Computed values

TASK predicts that orthorhombic CsPbBr3 (space group Pnma) (on the r2SCAN+rVV10 structure) has a theoretical band gap of 3.33 eV. HSE gives fluorite-type CoSi₂ a lattice constant a of 5.296 Å. When CoSi2 (Fm-3m) is measured, a = 5.37 Å (CaF2 type). BLYP gives cubic perovskite CsCaCl3 (space group Pm-3m) a volume of 34.2 Å³ per atom. SCAN predicts that calomel (HgCl) has a formation energy of -0.69 eV per atom. In the lab, it shows a formation enthalpy of -265.22 kJ/mol for Hg2Cl2 (298 K). HSE gives tetragonal BaWO₄ (using the r²SCAN-relaxed structure) a theoretical band gap of 6.34 eV. B3LYP predicts that tetragonal TlInSe2 (space group I4/mcm) has a theoretical least direct gap of 1.89 eV. As measured, it has a smallest direct gap of 1.36 eV (TlSe type, single crystal, forbidden direct transition fit, optical absorption). rVV10 gives cubic Cu₃N a lattice constant a of 3.852 Å. As measured, Cu3N (Pm-3m) has a = 3.807 Å (ReO3 type). HSE06+D3 predicts that spinel CdCr2S4 (space group Fd-3m) (remark: D3 may have made this false) has a volume of 18.7 Å³ per atom. Experimentally, CdCr2S4 (Fd-3m) has a volume of 19.05 Å³/atom (diffraction). optB86b-vdW predicts that In1 N1 has a volume of 15.8 Å³ per atom. Measurements on In1 N1 (P63mc) find a volume of 15.39 Å³/atom (diffraction). MS2 predicts that fluorite-type LuH₂ (space group Fm-3m) has a lattice constant a of 4.985 Å. Experiment gives it a = 5.033 Å (fluorite type). BLYP predicts that C15 GdIr₂ has a lattice constant a of 7.731 Å. In experiments on GdIr2 (Fd-3m), a = 7.55 Å (C15 Cu2Mg type). PBE0 predicts that CdSb (space group Pbca) (on the r2SCAN+rVV10 structure) has a theoretical band gap of 1.04 eV. Experiment gives CdSb (Pbca) a band gap of 0.48 eV (orthorhombic).